1. Ga2Te5 [Cmc21]: DD-RSH-CAM calculated E_gap 1.17 eV [lab value: Ga2Te5 (I4/m): smallest direct gap 1.36 eV (film, optical absorption corrected for scattering)]
2. ordered Cs0.5Rb0.5LiHgTe2 [Cmm2]: GW (G0W0@PBEsol) calculated lowest direct bandgap 2.724 eV
3. CdCN2 [I-42d]: HISS calculated lowest direct bandgap 4.837 eV
4. Al3GaP2As2 [Amm2], -1.6% uniaxial strain along [100]: PET-OMAD-S (machine-learned potential) cell volume per atom 21.4 Å^3/atom
5. MnInNO [Pmc21], on the lattice of MgInNO: TASK electronic density of states near the Fermi level (within about 0.2 eV) 0.068 states/eV per atom, spin polarisation of the electronic states near the Fermi level 80.35 %, largest on-site spin moment 4.482 μB
6. CoSi2 [I4/mcm]: r²SCAN unit-cell edge length a 5.434 Å, c 4.804 Å, ρ 5.389 g cm⁻³, average nearest-neighbor distance ⟨d_NN⟩ 2.372 Å, minimum first-shell distance around Si 2.372 Å, distance from Si to its farthest first-shell neighbor 2.436 Å [lab value: CoSi2 (fluorite, Fm-3m): density 4.94 g/cm³ (pycnometry)]
7. Ca2LaNbO6 [R3], +1% biaxial strain in the (0001) plane: HSE calculated lowest direct bandgap 5.398 eV
8. KGeP [P3m1]: PET-OMat-S+D3(BJ) (machine-learned potential) isotropic shear modulus μ (Hill approximation) 21.84 GPa, VRH Young's modulus 54.46 GPa, elastic modulus C11 80.27 GPa, elastic modulus C12 16.92 GPa, elastic modulus C13 18.14 GPa, elastic modulus C33 58.93 GPa
9. Cs2MoCl5 [P4/mmm]: HISS (remark: not the ground state; doubtful) hole conductivity effective mass (directional harmonic mean) 2.197 m0
10. Ni5Al4Si [P4/mmm]: optB88-vdW ΔH_f -0.59 eV atom⁻¹
11. MgZrIrAl [F-43m]: SG4 compression modulus 151 GPa
12. SrZn3O4 [Pm-3m]: MACE-MPA-0 (machine-learned potential) polycrystalline P-wave velocity 6.268 km/s, polycrystalline transverse sound velocity 3.442 km/s, Debye temperature derived from elastic moduli 494.8 K